First-principles data

[r2SCAN] Cs2F6Ir (space group Fm-3m): atomic volume = 20.3 A^3/atom [experiment: Cs2F6Ir (P-3m1): volume 18.78 Å³/atom (296 K, diffraction)]
[r2SCAN] B2Co2Y (space group I4/mmm): atomic volume = 11.8 A^3/atom [experiment: volume 11.84 Å³/atom (diffraction)]
[PBEsol] Hf2NbFe4Ge4 (space group Immm): atomic volume = 14.3 A^3/atom
[r2SCAN+D3(BJ)] CHCl3 (space group P63), at 3 GPa: atomic volume = 16.9 A^3/atom
[PBEsol] Co3Ge2Nb (space group P4/mmm): atomic volume = 12.3 A^3/atom
[PBE+U] CaF7Fe2Li (space group Imma): atomic volume = 13.0 A^3/atom
[MACE-MPA-0 (machine-learned potential)] CuGe4Se3Te2 (space group I4mm): atomic volume = 23.8 A^3/atom
[MACE-MPA-0 (machine-learned potential)] Fe2Ni3V (space group P4/mmm), +1.6% biaxial strain in the (001) plane: atomic volume = 11.8 A^3/atom